1. BeF2 [P1, triclinic]: r2SCAN+rVV10 magnetization M 0.00 μB/atom
2. Ti(SeO3)2 [P-3, trigonal]: r2SCAN+rVV10 wavenumber of the softest optical phonon 85 cm-1, highest phonon frequency at Γ with the non-analytical term correction 924 cm-1, total width of the hyperbolic bands 389 cm-1, lowest IR-active phonon frequency 174 cm-1
3. Sr2In5Al [P4/mmm]: PBEsol magnetization M 0.00 μB/atom
4. SrZnGe2O6 [C2/m]: HSE06 calculated bandgap energy 4.87 eV
5. K2Ga2As2O7 [P-3m1], gap: G0W0: the Bethe-Salpeter equation (on r2SCAN's bands, from G0W0's gap) calculated first bright exciton energy (based on the G0W0 gap) 5.59 eV
6. Zr2InC MAX phase, wavelength: 450, thickness: 10: PBEsol C* 5, planar-surface αs 48 %, luminous transmittance in daylight (10 nm film) 23 %, width of the photon-energy interval showing hyperbolic behaviour 0.00 eV, ΔR between polarizations at 450 nm 7 points
7. Ba2LaSbO6 [R-3, rhombohedral], temperature: 300: Boltzmann equation in PET-MAD, on a structure that the potential relaxed and DFT didn't off-diagonal share of the lattice thermal conductivity at 300 K in an MLIP-based BTE calculation 27 %, 4ph share of the total scattering rate of heat-carrying phonons at 300 K (phonon BTE with an ML potential) 22 %, MLIP-BTE mean free path Λ50 at 50% thermal conductivity accumulation at 300 K 1.8 nm
8. LiSrP [P6_3/mmc, hexagonal]: r2SCAN+rVV10 static relative permittivity εs entering the polaron model 19.4
9. AcSI [P4/nmm, tetragonal]: HSE06 calculated smallest direct gap 3.54 eV
10. RbBa2LuS4 [Cmmm, orthorhombic]: HSE06 calculated smallest direct gap 3.06 eV
11. RuBe2 [P-62m, hexagonal]: r²SCAN calculated density 6.26 g cm⁻³, E_hull (compound itself excluded from the hull) 450 meV atom⁻¹, E_coh 4.61 eV/atom, N(EF) 0.44 per eV per atom
12. Rb2NaErF6 [Fm-3m]: HSE06 (remark: 4f levels left out) calculated smallest direct gap 8.89 eV
13. MgTlSb [P-62m, hexagonal]: r²SCAN magnetization M 0.00 μB/atom
14. Yb7Au3 [P6_3mc, hexagonal]: r²SCAN cell volume per atom 28.4 Å3/atom [lab value: volume 30.34 Å³/atom (diffraction)]
15. HoCu3Br6 [R3]: r²SCAN high-frequency dielectric constant ε∞ 3.93, lowest optical phonon frequency ω_opt(Γ) 38 cm-1, highest phonon frequency at Γ with the non-analytical term correction 242 cm-1, mean polar phonon frequency 68 cm-1
16. Sc8O11 [P-1, triclinic]: r²SCAN magnetization M 0.00 μB/atom
17. Ac2ZnO4 [Cmce, orthorhombic]: r²SCAN enthalpy of formation -3.02 eV/atom
18. ZnAl2SiP4 [Pc, monoclinic]: r2SCAN+rVV10 εs 10.2
19. SrSc2O4 [Pnma, orthorhombic]: r²SCAN heavier-carrier mean m* 2.41 m_e, ratio of the larger to the smaller of the average electron and hole effective masses 2.66
20. BaPd2P2 [P4/mmm]: r²SCAN calculated density 6.53 g cm⁻³, E_coh 4.31 eV/atom, N(EF) 0.20 per eV per atom
21. BiInO3 [R3c, rhombohedral]: r²SCAN calculated bandgap energy 3.54 eV
22. cubic KTaO3, temperature: 300: Boltzmann equation in r2SCAN Tr(κL)/3 (r2SCAN, T = 300 K) 9.66 W/m-K [lab value: thermal conductivity 13.4 W/(m K) (300 K, 3-omega)]
23. NaRaBaO [Cmm2]: r2SCAN+rVV10 magnetization M 0.00 μB/atom
24. demicheleite-(I) (BiSI) [Pnma]: r2SCAN+D4 cell volume per atom 31.4 Å3/atom [lab value: volume 29.62 Å³/atom (diffraction)]